Simulation summary

When HfAl$_{2}$CaO$_{6}$ (P4/mmm) is calculated with r²SCAN+rVV10, the lowest zone-center optical phonon frequency (negative if imaginary) is -207.3 1/cm. When a sheet of molybdenum diselenide (+1% uniaxial strain in its plane, at right angles to a shortest lattice vector) is calculated with PBE, the strain energy per atom is 0.998 meV per atom and the uniaxial stress as force per unit width (positive for tension) is 0.987 N/m. When a sheet of SnZnBr$_{6}$ (+2% biaxial strain in its plane) is calculated with HSE06, the electron affinity χ is 4.9 eV. When ordered In$_{0.75}$Ga$_{0.25}$N (Pm) (+2% biaxial strain in the (001) plane) is calculated with PBEsol+D3(BJ), the volume per atom is 15 Å³/atom. When Zn$_{3}$CdS$_{2}$Se$_{2}$ (P3m1) is calculated with PBE, the ρ$_{calc}$ is 4.740 g/cm^3, the ⟨d$_{NN}$⟩ is 2.441 Å, the unit-cell parameter a is 4.015 Å, the length of lattice vector c is 13.32 Å and the mean Cd-site bond distance (CN = 4) is 2.589 Å. When orthorhombic nickel monosilicide (Pnma) (+1.6% biaxial strain in the (001) plane) is calculated with LDA, the strain energy per atom is 5.874 meV per atom and the direction-averaged in-plane stress σ$_{ip}$ (positive for tension) is 4.921 GPa. When an ultrathin sheet of NbWTe₄ is calculated with RPBE, the density of states within about 0.2 eV of the Fermi energy is 0.637 states/eV per atom. We ran PET-OMat-S (machine-learned potential) on Mn$_{3}$Ge (Pm$\bar{3}$m) (on the lattice of Ni3Ge) and found that its lowest zone-center optical phonon frequency (negative if imaginary) is 197.0 1/cm. When WNb$_{2}$CN$_{2}$ (P3m1) is calculated with PBE, the unit-cell parameter a is 2.949 Å, the length of lattice vector c is 8.640 Å, the ρ$_{calc}$ is 10.46 g/cm^3, the ⟨d$_{NN}$⟩ is 2.206 Å, the distance from niobium to the closest atom in its first coordination shell is 2.215 Å and the d$_{max}$ from Nb to its first coordination shell is 2.279 Å. When trirutile-type lithium hexafluorotitanate (-3% biaxial strain in the (001) plane) is calculated with PBEsol, the unit-cell parameter a is 4.502 Å, the length of lattice vector c is 9.082 Å, the ρ$_{calc}$ is 3.170 g/cm^3, the ⟨d$_{NN}$⟩ is 1.882 Å, the distance from titanium to the closest atom in its first coordination shell is 1.860 Å and the d$_{max}$ from Ti to its first coordination shell is 1.872 Å. In the lab, unstrained Li2TiF6 (P42/mnm) shows a = 4.63, c = 8.935 Å (diffraction). When fcc silver is calculated with SCAN, the C44 is 43.94 GPa, the ν$_{VRH}$ is 0.370, the speed of sound (longitudinal, polycrystalline) is 3.820 km/s, the S-wave velocity of the polycrystalline material is 1.737 km/s and the Debye characteristic temperature from elastic data is 227.0 K. In experiments on it, the C44 is 46.1 GPa (fcc, 298 K), the Poisson's ratio is 0.367 (fcc), the longitudinal speed of sound is 3660 m/s, the transverse speed of sound is 1610 m/s (298 K) and the Debye temperature is 215 K (fcc). When SnPbS$_{2}$ (P4mm) is calculated with LDA (remark: doubtful: the cell is unstable against strain in DFT), the C11 is 39.03 GPa, the C12 is 93.43 GPa, the C13 is 28.48 GPa, the C33 is 43.36 GPa and the C44 is 7.04 GPa. When GeSiN$_{2}$O (P2$_{1}$) (-1.2% biaxial strain in the (001) plane) is calculated with PBEsol, the calculated band gap E$_{g}$ is 3.9 eV. We ran MACE-MPA-0 (machine-learned potential) on Mn2CuCoGe2 (P-6m2) and found that its lowest zone-center optical phonon frequency (negative if imaginary) is 33.15 1/cm. When HfGeSi2O8 (I-4m2) (+1% biaxial strain in the (110) plane) is calculated with PBE, the calculated minimum direct energy gap is 1.352 eV. We ran LDA on Al$_{2}$AgCo (P4/mmm) (spins ferromagnetic) and found that its volume per atom is 13 Å³/atom.